DFT results

compound  space group  case  measured  theory  result
Pb₄CGe₃  Amm2, #38  -  -  MACE-MPA-0 (machine-learned potential)  bulk modulus 43 GPa
paraelectric hexagonal YMnO₃  P6₃/mmc, #194  spins ferromagnetic  YMnO3 (hexagonal, P63cm): ordered moment = 3.24 μB (for Mn, 6 K, neutron powder diffraction)  LDA  largest spin moment on one atom 3.636 μB
RuTa₃O₈  R3̄, #148  -  -  SevenNet-0 (machine-learned potential)  volume 11 Å³/atom
Ni₂Ge  P6₃/mmc, #194  +2% uniaxial strain along [0001]  -  r2SCAN  theoretical band gap 0.0 eV
LuAlO₃  C2/m, #12  -  -  PBE  electron effective mass 0.39 m_e
SrPbHfTiO6  I-4  +2% biaxial strain in the (100) plane  -  PBEsol  electron effective mass 0.94 m_e
La₂CrC₄  Ibam, #72  -  -  PBE  magnetic moment 0.0 μB/atom
Ba3ZrTi2O9  Cmm2  at 10 GPa  -  PW91  volume 13 Å³/atom
β-KBiS₂  -  -  volume = 27.18 Å³/atom (293 K, diffraction)  r2SCAN  volume 27 Å³/atom
EuAuIn  Pnma  -  -  PBE+U  magnetic moment 2.4 μB/atom
Ge₂As₂Te₅  P3̄m1, #164  -  -  rev-vdW-DF2  volume 28 Å³/atom
w-BN  -  +1% uniaxial strain along [0001]  BN (hexagonal (layered), P63/mmc): smallest direct gap = 6.42 eV (film, 300 K, photocurrent excitation spectroscopy)  PBE0@PBE  theoretical smallest direct gap 10.65 eV
SiGeO₄  Cmmm, #65  -2.25% biaxial strain in the (001) plane  -  GW (G₀W₀@PBE)  theoretical band gap 6.0 eV
ScIn₂AlN₄  P4mm, #99  +2.4% uniaxial strain along [110], other dimensions held  -  PBE  mean distance to the nearest neighbour 2.127 Å; shortest distance from Sc to its first shell of neighbours 2.059 Å; longest distance from Sc to its first shell of neighbours 2.413 Å
In₃AlP₄  P3m1, #156  -  -  PBEsol  density 4.270 g/cm³; mean distance to the nearest neighbour 2.473 Å; lattice constant a 4.074 Å; lattice constant c 13.40 Å; mean distance from the P site to its 4 nearest neighbours 2.502 Å
cubic BaTiO₃  Pm3̄m, #221  +2% uniaxial strain along [001]  unstrained BaTiO3 (Pm-3m): band gap = 3.41 eV (thermal gap from high-temperature equilibrium conductivity (above 600 C), conductivity minimum vs PO2)  PBEsol  theoretical band gap 1.7 eV